First-principles data

* inverse Heusler Fe₂CoGe, (1 1 0) surface plane, 8.0 Å thick layer: r2SCAN+rVV10 electronic density of states near the Fermi level (within about 0.2 eV) 0.667 states/eV per atom, spin polarisation near the Fermi level -43.68 %, highest spin magnetic moment among all atomic sites 3.014 μB
* Co5Se8 [I-4m2], neutral Se vacancy (3-fold site), 26-atom cell, Co-rich: LDA (remark: doubtful: it includes the strain energy of another functional's geometry) E_f 1.67 eV
* LaZrCu [Cmcm], (001) surface, 9.9 Å film: SOGGA vacuum work function 3.34 eV
* vanadium gold sulfide (V₂AuS₄) [Imm2, No. 44], (1 0 0) surface plane, 6.3 Å thick layer: r2SCAN electronic density of states near the Fermi level (within about 0.2 eV) 0.265 states/eV per atom
* LaTl2BiSe4 [P2/m]: HSE06 heat of formation -1.05 eV/atom
* scandium titanium arsenide (ScTi₃As₂) [I4mm, No. 107], neutral vacant Sc site (Va_Sc), cell size N_atoms = 30: PBEsol electronic density of states near the Fermi level (within about 0.4 eV) 0.911 states/eV per atom
* HfZrSeTe3 [Cm], As substituting for Te (site 2 of 3), 1 in 18: r2SCAN+D3(BJ)-ATM (remark: doubtful: it includes the strain energy of another functional's geometry) energy of substitution 0.83 eV
* BaGe3 [I4/mmm], Ca substituting for Ba (12-fold site), 1 in 8: vdW-DF2 electronic density of states near the Fermi level (within about 0.4 eV) 0.426 states/eV per atom
* TiNbRu6 [P4/mmm], neutral Ru vacancy (next to 4 Nb and 8 Ru), 32-atom cell, from the pure elements: r2SCAN+SOC (remark: doubtful: it includes the strain energy of another functional's geometry) E_f 2.05 eV
* Cr₃Al intermetallic [Pm3̄n, No. 223], Pb on the Al site (Pb_Al), 1 in every 8 substituted: r2SCAN lattice parameter a 4.599 Å, doped-site bond distance d_avg, averaged over the 12 nearest neighbours 2.664 Å, atomic volume change ΔΩ/Ω0 2.428 %
* ZrSiO4 [I41/amd], As substituting for Si, 1 in 6: LDA (remark: doubtful) total magnetization of the cell 0.364 μB, highest spin magnetic moment among all atomic sites 0.093 μB
* Hf2Zr3Se10 [C2/m], sheet, 1 layer: rVV10 heat of formation -1.19 eV/atom
* niobium(IV) selenide (NbSe₂) [P6₃/mmc, No. 194]: HISS electronic density of states near the Fermi level (within about 0.4 eV) 0.504 states/eV per atom
* ordered W₀.₄Mo₀.₆Se₂, 2D sheet: LDA CBM depth below vacuum 4.27 eV
* strontium gadolinium oxide (Sr₂GdO₄) [Pbam, No. 55]: PBEsol electronic density of states near the Fermi level (within about 0.4 eV) 0.421 states/eV per atom, modulus of rigidity (Hill average) 43.36 GPa, modulus of elasticity (Hill average) 113.4 GPa, highest spin magnetic moment among all atomic sites 6.609 μB, isotropic Poisson ratio (VRH) 0.308, polycrystalline longitudinal elastic wave velocity vl 5.103 km s⁻¹
* Mg₂PtSn intermetallic [P4/mmm, No. 123]: r2SCAN heat of formation -0.53 eV/atom
* Mg₂Cd₃Se₂Te₃ [Cm, No. 8], Sb on the Te site (Sb_Te) (site 2 of 3), 1 in every 9 substituted: LDA (remark: doubtful: it includes the strain energy of another functional's geometry) energy of substitution 1.66 eV
* triiron silicide (Fe₃Si) [Fm3̄m, No. 225], Ir on the Si site (Ir_Si), 1 in every 8 substituted: PBEsol electronic density of states near the Fermi level (within about 0.4 eV) 0.934 states/eV per atom, spin polarisation near the Fermi level 8.99 %, total magnetization of the cell 42.13 μB, highest spin magnetic moment among all atomic sites 2.524 μB
* Ti₆CSb [R3̄, No. 148], As on the Sb site (As_Sb), 1 in every 4 substituted: r2SCAN+SOC electronic density of states near the Fermi level (within about 0.4 eV) 0.714 states/eV per atom
* Cd₂ZnS₂Se [R3, No. 146], Te on the Se site (Te_Se) (next to 4 Cd), 1 in every 4 substituted: r2SCAN+SOC (remark: doubtful: it includes the strain energy of another functional's geometry) energy of substitution 0.84 eV
* Sr2ScO3Cl [P4/nmm]: r2SCAN lattice parameter a 4.090 Å, unit-cell parameter c 14.13 Å; vs measured: a = 4.081, c = 14.111 Å (single crystal, X-ray diffraction)
* Sr₂CdPAs [Cmc2₁, No. 36], (1 1 0) surface plane, 12.6 Å thick layer: HSE06 surface formation energy 0.90 J/m^2
* silver sesquioxide (Ag₂O₃) [Fdd2, No. 43], Hf on the Ag site (Hf_Ag), 1 in every 12 substituted: r2SCAN lattice parameter a 10.56 Å, unit-cell parameter b 13.00 Å, unit-cell parameter c 3.675 Å, doped-site bond distance d_avg, averaged over the 4 nearest neighbours 2.076 Å, atomic volume change ΔΩ/Ω0 0.770 %
* RuPtAl₄ intermetallic [R3̄m, No. 166]: r2SCAN electronic density of states near the Fermi level (within about 0.4 eV) 0.434 states/eV per atom